Simulation summary

Q: What does GW (G0W0@r2SCAN) give for ScHfTaO6 (P4_2nm) (uniaxial strain ∥ [100]: +3%)?
A: The theoretical VBM–CBM gap is 5.13 eV.

Q: What does PBEsol give for Ag8Al (I4/mmm) (remark: without LO-TO splitting)?
A: The highest optical phonon frequency at Γ is 202 cm^-1.

Task: estimate the HSEsol+SOC result for SrMgAu2Sn2 (P-3m1).
Answer: theoretical VBM–CBM gap 0.00 eV

Q: What does HSE06 give for Rb2AsF5 (I4mm) (on the lattice of Cs2AsF5)?
A: The theoretical VBM–CBM gap is 6.14 eV.

Q: What does vdW-DF give for GeHfO4 (Cmmm)?
A: The volume per atom is 11.7 Å³ per atom.
When GeHfO4 (I41/a) is measured, the volume is 10.34 Å³/atom (diffraction).

Task: estimate the r²SCAN result for MgBePb2P4 (I-4).
Answer: volume per atom 23.5 Å³ per atom

Task: estimate the PBEsol result for ordered Sc0.75In0.25N (Pm-3m).
Answer: volume per atom 11.5 Å³ per atom

Q: What does optB86b-vdW+SOC give for Heusler MnRu2Sn (remark: not the ground state)?
A: The theoretical VBM–CBM gap is 0.00 eV.

Q: What does PET-MAD-S 1.6+D3(BJ) (machine-learned potential) give for pyrite-type PbO2 (Pa-3) (+1.5% shear strain between [110] and [001]) (remark: without LO-TO splitting)?
A: The highest optical phonon frequency at Γ is 554 cm^-1.
Experimentally, unstrained PbO2 (P42/mnm) has a highest zone-centre phonon of 653 cm⁻¹ (Raman).

Task: estimate the optB88-vdW result for CuHg2GaTe4 (I-42m) (remark: doubtful: it includes the strain energy of another functional's geometry).
Answer: enthalpy of formation -0.15 eV per atom

Q: What does PET-OMAD-S (machine-learned potential) give for ordered Hf0.75Zr0.25N (Pmm2)?
A: The volume per atom is 11.4 Å³ per atom.

Q: What does r²SCAN give for AuZn2Al (I-4m2)?
A: The density ρ is 9.635 g/cm^3, the average distance from each atom to its closest neighbor is 2.778 Å, the lattice constant a is 3.961 Å, the lattice constant c is 7.792 Å and the average nearest-neighbor distance at the 12-coordinate Au site is 2.786 Å.